crystal & space group & case & method & result & experiment \\
\hline
tin dioxide(001) surface & Pnma, orthorhombic & slab thickness = 5.6 Å & vdW-DF2 & computed smallest valence-to-conduction band gap at the same k-point 1.568 eV & bulk SnO2 (rutile, P42/mnm): band gap 3.8 eV (powder, UV-vis-NIR diffuse reflectance) \\
InGa$_2$N$_2$As(11$\bar{2}$0) surface & P3m1, trigonal & slab thickness = 5.3 Å & HSE06 & computed smallest valence-to-conduction band gap at the same k-point 1.607 eV & - \\
InGa2P2Sb & Cm & (010) surface, 8.2 Å film & PBEsol+D3 & computed smallest valence-to-conduction band gap at the same k-point 1.154 eV & - \\
K$_2$AuAgO$_4$(010) surface & Amm2, orthorhombic & slab thickness = 10.7 Å & vdW-DF3-opt2 & computed smallest valence-to-conduction band gap at the same k-point 0.678 eV & - \\
Sr2AuN & R3m & - & HSE06 & computed smallest valence-to-conduction band gap at the same k-point 1.320 eV & - \\
Cd$_4$HgSe$_2$Te$_3$ & R3m, rhombohedral & - & HSEsol & computed smallest valence-to-conduction band gap at the same k-point 0.595 eV; hole effective mass (harmonic mean over directions) 0.177 m₀ & - \\
CaLa$_2$ZrO$_6$(11$\bar{2}$0) surface & R$\bar{3}$, rhombohedral & slab thickness = 8.9 Å & HSE06 & computed smallest valence-to-conduction band gap at the same k-point 4.759 eV & - \\
LiC2HO2 & P-1 & - & HSE06@PBE & computed smallest valence-to-conduction band gap at the same k-point 4.725 eV & - \\
Mg$_2$ZnO$_3$(010) surface & Ama2, orthorhombic & slab thickness = 11.9 Å & HISS & computed smallest valence-to-conduction band gap at the same k-point 4.533 eV & - \\
Ra2Sn & Fm-3m & (111) surface, 19.6 Å film & r²SCAN+SOC & computed smallest valence-to-conduction band gap at the same k-point 0.447 eV & - \\
indium monotelluride & R$\bar{3}$m, rhombohedral & two-dimensional (2D) nanosheet, 3-layer-thick film & HSEsol & computed smallest valence-to-conduction band gap at the same k-point 1.281 eV; hole effective mass (harmonic mean over directions) 3.315 m₀ & InTe (P63/mmc): band gap 2.1 eV (film, 1 layer, scanning tunnelling spectroscopy) \\
zinc metavanadate(110) surface & Amm2, orthorhombic & slab thickness = 5.6 Å & HISS & computed smallest valence-to-conduction band gap at the same k-point 4.242 eV & bulk ZnV2O6 (C2/m): smallest direct gap 2.6 eV (powder, diffuse reflectance) \\
AuGaBrI$_3$ & P1, triclinic & two-dimensional (2D) nanosheet, 2-layer-thick film & HSE06+D3(BJ) & computed smallest valence-to-conduction band gap at the same k-point 2.882 eV & - \\
Ga$_2$BN$_3$(100) surface & Imm2, orthorhombic & slab thickness = 5.9 Å & HSE06 & computed smallest valence-to-conduction band gap at the same k-point 3.491 eV & - \\
In5NP2As2 & Cm & (010) surface, 6.1 Å film & HSE06 & computed smallest valence-to-conduction band gap at the same k-point 1.546 eV & - \\
Zr2Se3Te & Cc & sheet, 1 layer & r²SCAN+rVV10 & computed smallest valence-to-conduction band gap at the same k-point 0.467 eV & - \\
CaH$_2$F$_4$(010) surface & Fddd, orthorhombic & slab thickness = 7.5 Å & HSE06 & computed smallest valence-to-conduction band gap at the same k-point 9.054 eV & - \\
GaAl$_4$AsSb$_4$(100) surface & Imm2, orthorhombic & slab thickness = 8.6 Å & HSE06 & computed smallest valence-to-conduction band gap at the same k-point 1.434 eV & - \\
ordered InP$_{0.5}$Sb$_{0.5}$ & C2, monoclinic & - & HSE06 & computed smallest valence-to-conduction band gap at the same k-point 0.567 eV & - \\
Cu$_2$HfSSe$_2$(001) surface & C2/m, monoclinic & slab thickness = 13.3 Å & r²SCAN & computed smallest valence-to-conduction band gap at the same k-point 0.729 eV & - \\
BaH$_4$O$_2$Br$_2$(001) surface & C2/c, monoclinic & slab thickness = 7.6 Å & HSE12s & computed smallest valence-to-conduction band gap at the same k-point 5.668 eV & - \\
CsKS & P4/nmm & (100) surface, 12.6 Å film & HSEsol & computed smallest valence-to-conduction band gap at the same k-point 2.459 eV & - \\
InGa$_3$N$_2$As$_2$(11$\bar{2}$0) surface & R3m, rhombohedral & slab thickness = 9.1 Å & HSE12s+SOC & computed smallest valence-to-conduction band gap at the same k-point 0.502 eV & - \\
Pb$_3$Sn$_2$STe$_4$(11$\bar{2}$0) surface & R3m, rhombohedral & slab thickness = 4.4 Å & HSE06 & computed smallest valence-to-conduction band gap at the same k-point 1.718 eV & - \\
Ra$_2$PdO$_3$(001) surface & Immm, orthorhombic & slab thickness = 20.2 Å & HSE06 & computed smallest valence-to-conduction band gap at the same k-point 2.007 eV & - \\
ScIn$_2$GaN$_4$ & Cm, monoclinic & - & HISS & computed smallest valence-to-conduction band gap at the same k-point 3.399 eV & - \\
Fr2NbSeBr5 & I4mm & (100) surface, 7.6 Å film & HSE06 & computed smallest valence-to-conduction band gap at the same k-point 2.623 eV & - \\
Li$_2$CaI$_4$(110) surface & C2/m, monoclinic & slab thickness = 13.0 Å & TASK & computed smallest valence-to-conduction band gap at the same k-point 5.407 eV & - \\
Y$_3$ScC$_2$Se$_2$(11$\bar{2}$0) surface & P3m1, trigonal & slab thickness = 3.7 Å & r²SCAN & computed smallest valence-to-conduction band gap at the same k-point 1.514 eV & - \\
CsVCl$_6$(010) surface & C2/m, monoclinic & slab thickness = 17.2 Å & HSE06 & computed smallest valence-to-conduction band gap at the same k-point 1.947 eV & - \\
CsHgInCl$_6$(11$\bar{2}$0) surface & P312, trigonal & slab thickness = 10.1 Å & PBEsol & computed smallest valence-to-conduction band gap at the same k-point 2.912 eV & - \\
calcium magnesium oxide & - & (010) thin film, around 9 angstroms thick, outermost magnesium swapped out for cadmium & HSEsol & computed smallest valence-to-conduction band gap at the same k-point 3.948 eV & - \\